PBEsol gives Ge$_{4}$STe$_{3}$ (Pm) a theoretical electronic gap between occupied and empty levels of 0.166 eV.

LDA gives Sn2GeC3Si4 (Cm) (remark: doubtful: it includes the strain energy of another functional's geometry) a ΔE$_{f}$ of 0.34 eV per atom.

PBEsol predicts that the (11-20) surface of Ga2AsSb (P3m1) (10.6 Å film) has an ionization potential (IP) of 4.85 eV.

PBE predicts that the (010) surface of GaAl$_{2}$As$_{3}$ (Imm2) (18.1 Å thin film) has a conduction band minimum below the vacuum level of 4.21 eV.

SCAN predicts that a Fe dopant on a Co site (Fe$_\text{Co}$) in CoNi$_{2}$Si$_{6}$ (Immm) (substituted fraction x = 1/4) has a density of states within about 0.4 eV of the Fermi energy of 0.157 states/eV per atom.

PBE gives a Ga dopant on an Al site (Ga$_\text{Al}$) in MnAl$_{2}$O$_{4}$ (I4$_{1}$/amd) (substituted fraction x = 1/8) a total spin moment per cell of 0.000 μ_B and a largest local magnetic moment (spin contribution) of 3.874 μ_B.

PBEsol predicts that the (11$\bar{2}$0) surface of ferroelectric LiTaO$_{3}$ (R3c) (10.3 Å thin film) has an average nearest-neighbor distance ⟨d$_{NN}$⟩ of 1.897 Å, a film thickness (nucleus to nucleus) of 9.694 Å and a minimum nearest-neighbour distance of 1.795 Å.

Measurements on TiZrO4 (alloy, Pbcn) find a band gap of 3.65 eV (diffuse reflectance at room temperature). B3LYP gives TiZrO$_{4}$ (P2$_{1}$/c) a theoretical electronic band gap of 3.99 eV.

PBEsol gives the (11$\bar{2}$0) surface of InAlAsSb (R3m) (3.9 Å thin film) a theoretical electronic band gap of 0.94 eV.

PBE gives the (110) surface of CoNi2Cu3 (Pmmm) (4.1 Å film) a magnetization M of 0.52 μB/atom.

r2SCAN predicts that SnSi3O8 (C2) (remark: doubtful) has a hole conductivity effective mass (directional harmonic mean) of 4.007 m0.

r2SCAN gives a two-dimensional crystal of BiSbTe$_{3}$ a conduction band minimum below the vacuum level of 4.16 eV.

PBEsol gives the (11-20) surface of HgMg3S2Se2 (P3m1) (8.3 Å film) an ionization potential (IP) of 6.05 eV.

PBE predicts that Fe2CoPd (P4/mmm) has a unit-cell parameter a of 2.739 Å, a unit-cell edge length c of 6.758 Å, a density of 9.075 g/cm³, an average nearest-neighbor distance ⟨d$_{NN}$⟩ of 2.515 Å and a minimum nearest-neighbour distance of 2.456 Å.

SevenNet-l3i5 (machine-learned potential) predicts that HfTa$_{2}$Ge$_{6}$ (C222) (remark: without LO-TO splitting) has a highest Γ-point phonon frequency of 253 cm^-1.

PBE gives the (11$\bar{2}$0) surface of geikielite (MgTiO$_{3}$) (R$\bar{3}$) (10.2 Å thin film) a conduction band minimum below the vacuum level of 3.93 eV.

PET-MAD-S 1.6 (machine-learned potential) predicts that YSc$_{2}$InN$_{4}$ (P2/m) has a ΔE$_{f}$ of -1.57 eV per atom.

PBEsol predicts that the (001) surface of MgCuAl2 (Cmcm) (3.5 Å film) has an average nearest-neighbor distance ⟨d$_{NN}$⟩ of 2.521 Å, a film thickness (nucleus to nucleus) of 2.612 Å and a minimum nearest-neighbour distance of 2.483 Å.

PBE0@PBE predicts that a Se dopant on a S site (Se$_\text{S}$) in IrSbS (Pmn2$_{1}$) (substituted fraction x = 1/8) has a theoretical widest DOS gap near the Fermi level E$_{F}$ of 1.812 eV and a theoretical electronic gap between occupied and empty levels of 1.812 eV.

PBEsol gives a (111) slab of Pt (~12 Å thick) an electron work function of 5.80 eV.

PBEsol gives a neutral Mg antisite on the Zn site (Mg$_\text{Zn}$) (site 4 of 4) in MgCdZn$_{4}$O$_{6}$ (P3m1) (supercell of 36 atoms) a theoretical widest DOS gap near the Fermi level E$_{F}$ of 0.338 eV and a theoretical electronic gap between occupied and empty levels of 0.338 eV.

PBE gives Ba$_{3}$SrS$_{4}$ (Pm$\bar{3}$m) a cell volume per atom of 32.2 Å³ per atom.

PBEsol predicts that Cu4OS (P-43m) has an electron effective mass of 0.18 m0.

As measured, CoSi (P213) has a work function of 4.87 eV (polycrystal). PW91 predicts that the (001) surface of FeSi-type CoSi (11.0 Å thin film) has an electron work function of 4.54 eV.